Sc2NbZn (space group P4/mmm) by DFT (r2SCAN) (remark: without LO-TO splitting) => highest zone-center phonon frequency 224 cm-1
In2SiGeO7 (space group Imma) by r²SCAN+D3(BJ)-ATM (remark: doubtful: the cell and its end members may not have kept one structure) => energy of mixing from In2Si2O7 and In2Ge2O7 in the Fd-3m structure -1.798 meV/atom
gallium nitride (GaN) (space group R3m) by DFT (r2SCAN) => volume 11.4 Å³/atom; vs measured: GaN (P63mc): volume = 11.52 Å³/atom (diffraction)
Mg3BAsO3 (space group P63/mmc) by hybrid DFT (HSE06) => theoretical band gap 1.51 eV